First-principles data

[DFT-PBEsol] D019 Fe3Ga in P6_3/mmc: D(E) averaged from about 0.2 eV below to about 0.2 eV above EF = 0.771 states/eV per atom, spin polarization near EF = 13.19 %, maximum spin magnetic moment on a single atom = 2.169 μ_B [observed: Fe3Ga (Fm-3m): ordered moment = 1.5 μB (for Fe, 298 K, site A)]
[r2SCAN+SOC] AgCuZnGeTe4 in I-4, -0.75% equibiaxial strain in (001): D(E) averaged from about 0.2 eV below to about 0.2 eV above EF = 0.063 states/eV per atom
[rSCAN] Sc2NiZn3 in R-3m: D(E) averaged from about 0.2 eV below to about 0.2 eV above EF = 0.624 states/eV per atom
[DFT-HSE06] NbW3 in P4/mmm: D(E) averaged from about 0.2 eV below to about 0.2 eV above EF = 0.279 states/eV per atom, Fermi-surface average of vF = 8.995 10⁵ m/s, isotropic shear modulus μ (Hill approximation) = 131.4 GPa, modulus of elasticity (Hill average) = 343.0 GPa, C11 = 459.9 GPa, C12 = 239.5 GPa
[DFT-r2SCAN] TiW2Ir in P4_2/mmc, using the TiV2Ir cell parameters: D(E) averaged from about 0.2 eV below to about 0.2 eV above EF = 0.822 states/eV per atom
[WC] CaMgAl4 in F-43m: D(E) averaged from about 0.2 eV below to about 0.2 eV above EF = 0.443 states/eV per atom
[HISS] NbTiMo4 in P3m1 (remark: doubtful: the average over energy may be far from the value at the Fermi level itself, and can even change the other way): D(E) averaged from about 0.2 eV below to about 0.2 eV above EF = 0.712 states/eV per atom
[DFT-PBEsol] La2CuSi3 in P-6m2, on the lattice of La2AgSi3 (remark: doubtful): D(E) averaged from about 0.2 eV below to about 0.2 eV above EF = 0.625 states/eV per atom
[DFT-r2SCAN] LaYPtPd in Amm2: D(E) averaged from about 0.2 eV below to about 0.2 eV above EF = 0.666 states/eV per atom, Fermi-surface average of vF = 4.757 10⁵ m/s, polarization-averaged intraband plasma energy = 4.441 eV, orientationally averaged ρλ figure of merit = 13.80 10⁻¹⁶ Ω m²
[DFT-HSE06] CaMn2Sb2 in P2_1/m, using the CaMn2Bi2 cell parameters (remark: doubtful: it relaxed to a cell whose proportions differ from the given one's by over 8%): D(E) averaged from about 0.2 eV below to about 0.2 eV above EF = 0.093 states/eV per atom, spin polarization near EF = -45.31 %, maximum spin magnetic moment on a single atom = 4.717 μ_B [observed: unstrained CaMn2Sb2 (P-3m1): ordered moment = 3.4 μB (for Mn, neutron diffraction)]
[r2SCAN+SOC] ScTa3Zr2 in P-62m, using the ScHf3Zr2 cell parameters: D(E) averaged from about 0.2 eV below to about 0.2 eV above EF = 1.248 states/eV per atom
[DFT-r2SCAN] TaZrCN in R3m: D(E) averaged from about 0.2 eV below to about 0.2 eV above EF = 0.293 states/eV per atom, Fermi-surface average of vF = 7.600 10⁵ m/s, polarization-averaged intraband plasma energy = 6.720 eV, ħω_p,ab = 7.329 eV, intraband plasma energy for polarisation parallel to the c axis = 5.296 eV, orientationally averaged ρλ figure of merit = 9.419 10⁻¹⁶ Ω m²